Sc2GaN3 (space group Immm) / MACE-MPA-0 (machine-learned potential) (remark: without LO-TO splitting) / ω_max(Γ): 572 cm^-1
ordered Ba0.5Sr0.5ZrO3 (space group Amm2, No. 38), biaxially strained by -1.5% in the (001) plane, cell otherwise fixed / DFT (PBE) / calculated VBM–CBM gap: 3.4 eV
Fe4CoMn (space group Pm, No. 6) / DFT (PBEsol) / V/N: 11 A^3/atom
ordered Sn0.5Ge0.5 (space group P6_3/mmc, No. 194) / r2SCAN meta-GGA / formation enthalpy: 0.3 eV/atom
ordered Hg0.5Zn0.5Se (space group P3m1, No. 156) / optB88-vdW (remark: doubtful) / G_VRH: 13.41 GPa / Young's modulus E in the Hill approximation: 37.35 GPa / elastic tensor component C11: 72.75 GPa / elastic tensor component C12: 51.59 GPa / elastic tensor component C13: 44.66 GPa / elastic tensor component C33: 98.27 GPa
SiSn (space group P-3m1) / GFN1-xTB (tight binding) / bulk elastic modulus: 56 GPa
Fe2SbTe (space group P-6m2, No. 187) / DFT-LDA / net magnetization: 0.6 Bohr magnetons per atom
gray tin (Sn) / DFT (PBE) / V/N: 37 A^3/atom [measured: volume 34.19 Å³/atom (diffraction)]
Ti2InC (space group P63/mmc) / r2SCAN meta-GGA / average DOS within approximately ±0.2 eV of the Fermi level: 0.292 states/eV per atom
Cd3Zn3SSe5 (space group P3m1) / DFT (PBEsol) / V/N: 25 A^3/atom
Heusler Ru2FeSn / revPBE / net magnetization: 1.0 Bohr magnetons per atom [measured: saturation moment per atom 0.825 μB (Heusler, 77 K, in a field of 7 kOe)]
TaVO5 (space group Pm), at 3 GPa / HSE06 hybrid DFT / calculated lowest direct band-gap energy E_dir: 2.751 eV
VGa2 (space group P6_222, No. 180) / MACE-MPA-0 (machine-learned potential) / elastic tensor component C44: 24.03 GPa / ν_VRH: 0.343 / longitudinal sound speed in the polycrystalline material: 5.083 km/s / shear sound speed (polycrystalline): 2.487 km/s / Debye temperature derived from elastic moduli: 336.9 K
CaH12O6Br2 (space group P321, No. 150), under uniaxial strain of +1% in the [0001] direction, other dimensions fixed / DFT (PBEsol) / mean nearest-neighbour (NN) spacing: 1.183 angstrom / minimum first-shell coordination distance d_min of Ca: 2.420 angstrom / maximum first-shell bond length around calcium: 2.574 angstrom
In6PAs3Sb2 (space group P3m1), +1.2% biaxial strain in the (0001) plane / DFT (PBE) / V/N: 25 A^3/atom
Zr2SnPtSe8, sheet, +0.8% uniaxial strain along a shortest lattice vector / DFT-LDA / lattice constant a: 7.408 angstrom / b lattice parameter: 12.75 angstrom / mean nearest-neighbour (NN) spacing: 2.561 angstrom / thickness between the outermost atoms: 3.214 angstrom / minimum first-shell coordination distance d_min of Pt: 2.502 angstrom / maximum first-shell bond length around platinum: 2.543 angstrom